compound	symmetry	system	theory	remark	static dielectric constant κ	experiment
La3LuO6 (lanthanum lutetium oxide)	P3m1	-	r2SCAN+D3(BJ)	-	23	-
RaSrO2 (radium strontium oxide)	R-3m	-	DFT (r2SCAN)	-	31	-
NaAgF2	P21/m	-1% uniaxial strain along [100]	DFT (r2SCAN)	-	9	-
Sr4S3Se	P4/mmm	external pressure of 0.5 GPa	DFT (r2SCAN)	-	10	-
Al3Ga2P4As	Imm2	(010) biaxial strain, ε = +2.4%	DFT (PBEsol)	doubtful	12	-
CsCa2TaO5 (cesium calcium tantalum oxide)	Immm	at the lattice parameters of RbCa2TaO5	r2SCAN+D3(BJ)-ATM	-	20	-
MgLa2ZrO6	C2/m	-	DFT (r2SCAN)	-	35	-
Ga3AlP2As2	Pmm2	-	DFT (r2SCAN)	-	12	-
TaSr2NO3	Cmcm	(010) biaxial strain, ε = -3.6%	DFT (PBEsol)	doubtful	83	-
scheelite-type YVO4	I41/a	-1% uniaxial strain along [001]	DFT (r2SCAN)	-	16	unstrained YVO4 (I41/amd): static permittivity 11.03 (polycrystal, microwave TE01δ resonator)
KRb2Sc3Te6 (potassium rubidium scandium telluride)	Cm	-	DFT (PBEsol)	doubtful	16	-
Na2AcYS4 (sodium actinium yttrium sulfide)	P2/m	-	DFT (r2SCAN)	-	14	-